First-principles data

crystal; symmetry; theory; result; expt.
delta-NbNi3; -; DFT-PBE; average volume per atom 12 Å³/atom; volume = 12.44 Å³/atom (diffraction)
Mn5Cl6; P-31m, No. 162; DFT (r2SCAN); E_form -0.9 eV atom⁻¹; -
LiSrGaAs2; P3m1, No. 156; DFT (r2SCAN); E_form -0.9 eV atom⁻¹; -
BaSmIr; Pbcm, No. 57; DFT-PBEsol; average volume per atom 30 Å³/atom; -